Calculated properties

We ran optB88-vdW on the SnTiSr₂O₆ (100) surface (P4/mbm) (8.5 Å thick layer) and found that its theoretical direct band gap is 2.216 eV.
When the FeB-type MnB (001) surface (Pnma) (6.2 Å thick layer) is calculated with PBE, the magnetic moment is 0.8 μB/atom.
We ran BLYP on the (100) surface of CoB (Pnma) (12.9 Å film) (remark: doubtful: it includes the strain energy of another functional's geometry) and found that its surface energy per unit area is 2.1 J/m^2.
When a (001)-oriented slab of NiGe (≈9 Å thick, Ge → Si substitution at the outermost Ge sites) is calculated with PBE, the mean nearest-neighbor separation is 2.317 Å, the vertical height h between the lowest and highest atoms is 6.890 Å and the separation between a replacement atom and the closest atom in the rest of the thin film is 2.237 Å.
We ran PBE on a 2D slab of Hf₂P₃I₃ (Pm) (2L) and found that its theoretical band gap Eg is 0.0 eV.
When the Sn₂CuCo (112̄0) surface (P3̄m1) (4.0 Å thick layer) is calculated with r²SCAN (remark: doubtful), the mean density of states in a window of roughly ±0.2 eV centred on EF is 0.892 states/eV per atom.
We ran PBEsol on the Ge (111) surface (hydrogen-terminated film, 16.4 Å thick) and found that its electron affinity χ is 4.1 eV.
We ran PBE on the ordered GaP₀.₅Sb₀.₅ (112̄0) surface (R3m) (8.3 Å thick layer) and found that its mean nearest-neighbor separation is 2.449 Å, its slab thickness between the outermost nuclei is 7.301 Å and its separation of the closest pair of atoms is 2.358 Å.
We ran PBEsol on the (10-10) surface of VMoN2 (P-3m1) (9.6 Å film) and found that its mean density of states in a window of roughly ±0.2 eV centred on EF is 0.493 states/eV per atom.
When a neutral Y-on-Sc antisite (site 2 of 4) in Al₂Sc₄YN₇ (Cm) (42 atoms/cell) is calculated with mBJ, the theoretical largest Eg near the Fermi energy is 1.302 eV and the theoretical highest occupied to lowest unoccupied eigenvalue gap is 1.302 eV.
We ran PBEsol on VGaLiS₄ (Imma) and found that its ΔEf is -0.9 eV per atom.
When Nb2AsP (Imm2) is calculated with LDA (remark: doubtful), the mean density of states in a window of roughly ±0.2 eV centred on EF is 0.175 states/eV per atom and the average Fermi velocity is 3.100 10⁵ m/s.
When Al₅GaP₆ (Pmm2) is calculated with GW (G₀W₀@PBE), the theoretical band gap Eg is 2.3 eV.
When Zn substituting for Cr in Nb2CrCo3 (P63/mmc) (25% Zn) is calculated with LAK, the mean density of states in a window of roughly ±0.4 eV centred on EF is 1.043 states/eV per atom.
Experimentally, CdGeAs2 (I-42d) has a bulk modulus of 70 GPa. We ran r²SCAN on chalcopyrite CdGeAs₂ and found that its bulk modulus is 61 GPa.
We ran PBE+D3(BJ) on a 2D slab of rhombohedral SbI₃ (R3̄) (thickness 1 layer) and found that its VBM depth below vacuum is 6.1 eV.
When the (11-20) surface of InGaAlAs3 (P3m1) (4.1 Å film) is calculated with HSE06@PBE, the theoretical direct band gap is 2.414 eV.
We ran PBEsol on a neutral Sn interstitial in SnGeSSe (R3m) (28-atom cell, from the pure elements) (remark: doubtful: it relaxed to a cell whose proportions differ from the given one's by over 8%) and found that its energy of formation is 2.2 eV.
When a 2D slab of Nb₂NiS₅ (Cmcm) (thickness 1 layer) is calculated with PBE+D3(BJ), the ΔEf is -0.9 eV per atom.
We ran SevenNet-0 (machine-learned potential) on a neutral S vacancy in Ga₂S₂Te (I4₁md) (30-atom supercell, elemental reference states) and found that its energy of formation is 1.9 eV.
Experimentally, CaTiO3 (Pnma) has a volume of 11.18 Å³/atom (298 K, diffraction). We ran SevenNet-l3i5 (machine-learned potential) on CaTiO3 (Imma) and found that its volume per atom is 12 Å3/atom.
When the (10-10) surface of V2C (P-3m1) (12.4 Å film) is calculated with PET-OMat-S (machine-learned potential), the surface energy per unit area is 3.2 J/m^2.
When a Cd dopant on a Sn site in cubic SnNb₃ (1 of 8 replaced) is calculated with PBEsol, the unit-cell edge length a is 5.256 Å, the average distance from the dopant site to its 12 nearest neighbors is 2.948 Å and the change in cell volume per atom is -0.167 %.
When the WMgO₄ (110) surface (I4₁/amd) (4.8 Å thick layer) is calculated with LDA, the electron affinity χ is 4.3 eV.